Calculated properties

| Compound | Symmetry | System | Method | Remark | Result | measured |
|---|---|---|---|---|---|---|
| BaAg3Ga | #107 | - | hybrid DFT (HSE06) | - | density of states within about 0.2 eV of the Fermi level 0.402 states/eV per atom | - |
| TaCo2Al | #225 | -2.25% biaxial strain in the (001) plane | DFT-PBEsol | - | density of states within about 0.2 eV of the Fermi level 0.608 states/eV per atom; mean Fermi velocity 2.598 10⁵ m/s; spin polarisation near the Fermi level 9.66 %; largest spin moment on one atom 0.873 μB; energy relative to the unstrained cell 12.27 meV/atom; mean in-plane stress, positive in tension -5.420 GPa | unstrained TaCo2Al (Fm-3m): ordered moment = 0.75 μB (for Co) |
| In2TeMoO8 | Cmmm | - | HISS | - | volume 11.8 Å³ per atom | - |
| NaAlSe2 | #140 | - | GW (G0W0@HSE06) | - | calculated smallest direct gap 4.282 eV | - |
| HfPd | #63 | - | PET-MAD-S 1.6 (machine-learned potential) | - | formation energy -0.70 eV per atom | formation enthalpy = -134.8 kJ/mol, or -0.6986 eV/atom (high-temperature mixing calorimetry at 1400 K) |
| Pd3CuZn2 | #123 | - | MACE-MPA-0 (machine-learned potential) | - | formation energy -0.45 eV per atom | - |
| Hf2PtS5Se | #156 | +2% uniaxial strain along [1-100] | r2SCAN+D3(BJ) | without LO-TO splitting | highest zone-center phonon frequency 333 cm⁻¹ | - |
| KAuI2 | #194 | - | MS0 | - | formation energy -0.88 eV per atom | - |
| Sc3ZnAl2 | P4/mmm | +1.5% biaxial strain in the (110) plane | HSEsol | - | calculated band gap 0.00 eV | - |
| V5Ru | #65 | -1.5% biaxial strain in the (100) plane | HISS+SOC | - | volume 12.7 Å³ per atom | - |
| TlAsTe2 | #160 | - | DFT-PBEsol | without LO-TO splitting | highest zone-center phonon frequency 175 cm⁻¹ | - |
| V3Cu2 | #139 | - | WC | - | calculated band gap 0.00 eV | - |
| Zn4HgSeTe4 | I-4 | - | MACE-MPA-0 (machine-learned potential) | - | elastic constant C44 27.14 GPa; Poisson's ratio (Hill average) 0.309; longitudinal speed of sound in a polycrystal 3.421 km/s; transverse speed of sound in a polycrystal 1.799 km/s; elastic Debye temperature 193.3 K | - |
| Hg2Zn3S3Se2 | #160 | - | PET-OMat-S (machine-learned potential) | - | lowest optical phonon at the zone centre (negative if imaginary) 22.66 cm⁻¹; mean lattice thermal conductivity at 300 K 1.101 W/(m K); lattice thermal conductivity across the c axis at 300 K 1.395 W/(m K); lattice thermal conductivity along the c axis at 300 K 0.511 W/(m K); mean lattice thermal conductivity at 300 K with a single isotope of each element 1.114 W/(m K) | - |
| Pb4GeSn3 | #38 | -1.6% biaxial strain in the (010) plane | DFT-PBEsol | - | volume 35.7 Å³ per atom | - |
| PdNiSn4 | #123 | on the lattice of PdAuSn4 | DFT (r2SCAN) | - | density of states within about 0.2 eV of the Fermi level 0.484 states/eV per atom; Drude plasma energy (mean over directions) 5.923 eV; Drude plasma energy (in the basal plane) 6.193 eV; Drude plasma energy (along c) 5.342 eV; resistivity times mean free path, ρλ (mean over directions) 12.22 10⁻¹⁶ Ω m²; resistivity times mean free path, ρλ (in the basal plane) 11.20 10⁻¹⁶ Ω m² | - |
| ScZr2 | #139 | - | vdW-DF2 | - | elastic constant C33 96.89 GPa; elastic constant C44 36.46 GPa; Poisson's ratio (Hill average) 0.343; longitudinal speed of sound in a polycrystal 4.578 km/s; transverse speed of sound in a polycrystal 2.238 km/s; elastic Debye temperature 257.9 K | - |
| Ag2Ga2SSe3 | #5 | - | hybrid DFT (HSE06) | - | lattice constant a 12.35 Å; lattice constant b 6.003 Å; lattice constant c 5.923 Å; density 5.346 g/cm³; mean distance to the nearest neighbour 2.412 Å; β of the conventional cell 118.0 ° | - |
| MgCd4S5 | R3m | - | hybrid DFT (HSE06) | without LO-TO splitting | highest zone-center phonon frequency 372 cm⁻¹ | - |
| RbO2Cl | Cmcm | on the lattice of CsO2Cl | DFT-PBEsol | doubtful: two programs disagree under PBEsol | static dielectric constant 12.8 | - |
| In3GaP2Sb2 | #8 | - | PET-OMAD-S (machine-learned potential) | - | formation energy -0.12 eV per atom | - |
| Al7P2As3Sb2 | #160 | - | PET-MAD-S 1.6 (machine-learned potential) | without LO-TO splitting | highest zone-center phonon frequency 435 cm⁻¹ | - |
| BaCaOS | P63mc | - | AK13 | - | mean electronic relative permittivity 3.306; long-wavelength refractive index (mean over directions) 1.818; birefringence (extraordinary less ordinary index) -0.005 | - |
| Ga5As4Sb | #160 | at 1.5 GPa | DFT (r2SCAN) | - | volume 23.4 Å³ per atom | - |
| Na2PH | #107 | - | hybrid DFT (HSE06) | - | calculated smallest direct gap 2.231 eV | - |
| Ca4Sc2Ga4O13 | #121 | - | TM | doubtful: the cell isn't fully relaxed | volume 16.7 Å³ per atom | - |
| Li2O | P42/mnm | -3.6% biaxial strain in the (110) plane, other dimensions held | DFT (r2SCAN) | - | static dielectric constant 7.0 | unstrained Li2O (Fm-3m): static permittivity = 8.1 (single crystal, 298 K) |
| Au2CdSnTe4 | #121 | - | optB88-vdW | doubtful: it includes the strain energy of another functional's geometry | formation energy -0.11 eV per atom | - |
| Zr2VB4 | #71 | -2.4% biaxial strain in the (001) plane | hybrid DFT (HSE06) | - | calculated band gap 0.00 eV | - |
| BAsO4 | #216 | - | hybrid DFT (HSE06) | - | calculated smallest direct gap 6.100 eV | - |
| Ba2Cu2STeSe | #8 | - | vdW-DF-cx | - | calculated band gap 0.95 eV | - |
| Zn4HgO5 | #87 | - | DFT (LDA) | - | formation energy -1.45 eV per atom | - |